Computed values

Compound & Symmetry & System & Theory & Remark & Formation energy [eV/atom] & measured \\
\hline
orthorhombic InAlAsBi & Pmm2 & - & GGA-PBE & - & -0.11 & - \\
Nb3TiO8 & C222 & - & BLYP & doubtful: it includes the strain energy of another functional's geometry & -2.71 & - \\
zincblende chromium monoantimonide & - & - & GGA-PBE & - & 0.61 & CrSb (P63/mmc): formation enthalpy -5.999 kJ/mol (powder, 298 K, high-temperature direct synthesis calorimetry) \\
monoclinic LuInAl2O6 & Cm & - & MACE-MPA-0+D3(BJ) (machine-learned potential) & - & -3.01 & - \\
tetragonal PbZrO3 (lead zirconium oxide) & P4mm & - & GGA-PBEsol & - & -2.56 & - \\
tetragonal Mn2OsC2 & P4/mbm & - & GGA-PBE & - & 0.41 & - \\
cubic potassium silicofluoride & - & - & PBEsol+D3 & - & -3.37 & formation enthalpy -2956 kJ/mol (298 K) \\
rhombohedral CoNiSi2Bi2 & R3m & - & LDA & - & 0.23 & - \\
Mo3Fe3Sn2 & R-3m & - & GGA-PBEsol & - & 0.17 & - \\
trigonal Mo2SSeTe2 & P3m1 & - & r2SCAN+rVV10 & - & -0.55 & - \\
cubic Co3Au & Pm-3m & - & GGA-PBEsol & - & 0.17 & - \\
NbZr2TiSi8 & Amm2 & - & r²SCAN & - & -0.55 & - \\
orthorhombic ZrVSi2 & Cmmm & - & PET-OMat-S (machine-learned potential) & - & -0.35 & - \\
BiF3 & Fm-3m & - & GGA-PBEsol & - & -2.24 & formation enthalpy -910.4 kJ/mol (cubic, 298 K) \\
monoclinic ordered PdGe0.5Si0.5 & P2_1 & - & GGA-PBEsol & - & -0.44 & - \\
SnS2 (stannic sulfide) & - & sheet & GGA-PBEsol & - & -0.43 & - \\
orthorhombic RuCo2IrSi8 & Pmmm & - & optB86b-vdW & doubtful: it includes the strain energy of another functional's geometry & -0.39 & - \\
tetragonal BaSnO2 & P4mm & - & LDA & - & -2.30 & - \\
orthorhombic ordered Hf0.5Ti0.5O2 & Cmmm & - & GGA-PBE & - & -3.26 & HfTiO4 (orthorhombic alpha-PbO2 type, disordered, Pbcn): formation enthalpy -2034 kJ/mol (powder, 298 K, oxide-melt solution calorimetry with tabulated oxide enthalpies) \\
CuRuSeTe & R3m & - & GGA-PBEsol & - & 0.09 & - \\
β-quartz germanium oxide & P6_222 & - & SevenNet-l3i5 (machine-learned potential) & - & -1.56 & GeO2 (hexagonal, P3121): formation enthalpy -552.3 kJ/mol (298 K) \\
rhombohedral TiYLu2O6 & R32 & - & LDA & doubtful: it includes the strain energy of another functional's geometry & -3.42 & - \\
cubic VNi2Si & Fm-3m & - & optB86b-vdW & - & -0.37 & - \\
orthorhombic LaMnAl4 & Pmma & - & GGA-PBE & - & -0.36 & - \\